Zr6C5 (C2/m)
functional: MACE-MPA-0 (machine-learned potential)
VRH shear modulus G: 141.0 GPa
Young's modulus (Voigt–Reuss–Hill average): 345.9 GPa
Poisson's ratio (Hill): 0.227
longitudinal wave velocity of the polycrystalline aggregate: 7.908 km/s
speed of sound (shear waves, polycrystal): 4.702 km/s
ΘD (elastic): 637.5 K

RuCoGa2 (P4/mmm)
functional: r2SCAN meta-GGA
formation energy per atom: -0.27 eV atom⁻¹

NaGaS2 (P-3m1)
functional: WC
elastic constant C13: 22.37 GPa
elastic constant C33: 104.3 GPa
elastic constant C44: 24.71 GPa
Poisson's ratio (Hill): 0.270
longitudinal wave velocity of the polycrystalline aggregate: 5.362 km/s
speed of sound (shear waves, polycrystal): 3.008 km/s

MgIn2P2 (R-3m)
functional: PET-OMat-S (machine-learned potential)
mean atomic volume: 23.4 Å^3/atom

Al5P2AsN2 (I-4m2), 3 GPa
functional: DFT-LDA
remark: doubtful
birefringence (ne − no): 0.096

YCoSi (P4/nmm)
functional: OFR2
formation energy per atom: -0.78 eV atom⁻¹

TiNb3 (Immm)
functional: OFR2
mean atomic volume: 17.4 Å^3/atom

rock-salt lead selenide, -1.2% (110) biaxial strain
functional: DFT (PBEsol)
mass per unit volume: 8.490 g cm⁻³
mean nearest-neighbor separation: 3.015 Å
smallest first-neighbour distance of selenium: 3.015 Å
longest Se bond length in the first coordination shell: 3.047 Å
strain along the (110) plane normal: 0.904 %
experiment: unstrained PbSe (NaCl type, Fm-3m): density = 8.274 g/cm³ (300 K)

GaAl2As2Sb (P3m1)
functional: HSE06 hybrid DFT
speed of sound (shear waves, polycrystal): 3.017 km/s
ΘD (elastic): 341.0 K

CrB-type molybdenum monoboride
functional: r2SCAN meta-GGA
a-axis lattice constant: 3.146 Å
length of lattice vector b: 8.497 Å
c: 3.082 Å
mass per unit volume: 8.606 g cm⁻³
mean nearest-neighbor separation: 2.081 Å
smallest first-neighbour distance of molybdenum: 2.317 Å
experiment: a = 3.142, b = 8.496, c = 3.072 Å (on the paper's own axes), density = 8.5 g/cm³ (β, orthorhombic)

B2NAs (R3m)
functional: DFT-LDA
mean atomic volume: 9.4 Å^3/atom

In4S4TeSe (Imm2), [010], [001] shear strain component = +1.5%
functional: r2SCAN meta-GGA
lowest Γ-point phonon frequency excluding acoustic modes (imaginary reported as negative): 35.62 cm^-1
one-third of the trace of the high-frequency dielectric tensor: 4.967
isotropically averaged refractive index n(λ → ∞): 2.229

PtAl4Sn (P4/mmm)
functional: optB88-vdW
mean atomic volume: 20.5 Å^3/atom

K2Mg2PSb (P4mm)
functional: DFT (PBEsol)
remark: without LO-TO splitting
highest-frequency Γ mode without LO–TO splitting: 303 cm^-1

rock-salt SrS (Fm-3m), -0.8% uniaxial strain along [111]
functional: PBEsol on HSE06 bands with spin–orbit coupling
directionally averaged electron mobility at 300 K: 52.62 cm2/V·s
μn (∥ stress, 300 K): 52.55 cm2/V·s
average μe perpendicular to the stress direction at T = 300 K: 52.65 cm2/V·s

Mn3CdN (Pm-3m), on the lattice of Mn3ZnN
functional: HSE06 hybrid DFT
magnetic moment per atom: 2.22 μ_B/atom